First-principles data

Formula; Space group; System; expt.; Functional; Calculated band-gap energy [eV]
CuPt-ordered GaP0.5As0.5; No. 160; -; GaP0.5As0.5 (alloy, F-43m): band gap = 2.05 eV; DFT-PBEsol; 0.95
tetragonal U3Si; -; -; band gap = 0 eV (metallic, no gap); optB88-vdW; 0.00
wurtzite MgSe; -; -; MgSe (zinc blende, F-43m): band gap = 4.05 eV (300 K); MN15; 4.71
Ca2LaNbO6; P21/c; -; -; revTPSS; 3.37
Ge2 Mg1; No. 136; -; -; DFT-HSE06; 0.00
Ir3 Pb2 Sc2; No. 160; -; -; PBEsol+SOC; 0.00
Co1 Hf4 Zr1; No. 123; under uniaxial strain of -1.2% in the [001] direction; -; SCAN+rVV10; 0.00
4H-SnS2; -; under uniaxial strain of +2% in the [11-20] direction; unstrained SnS2 (4-layer polytype, P63mc): band gap = 2.22 eV (optical absorption); mTASK; 2.29
MnPt5; Amm2; -; -; DFT-PBEsol; 0.00
Ag2 Al6 Cu1; No. 71; -; -; DFT (LDA); 0.00
Ag4 Au3 Sr2; No. 69; under uniaxial strain of -1.5% in the [001] direction; -; DFT-HSE06; 0.00
Ba2 Pb1 Se4; No. 139; -; -; DFT-r2SCAN; 0.00
Mo4 Zr1; No. 87; at the lattice parameters of Ta4Zr; -; SG4; 0.00
F6 Pb1 Rh1; No. 166; -; -; DFT-r2SCAN; 0.00
Li3PSSe3; Cm; -; -; DFT-HSE06; 3.17
Bi1 Cl6 Cu2 Tl1; No. 148; -; -; DD-r2SCANH; 4.07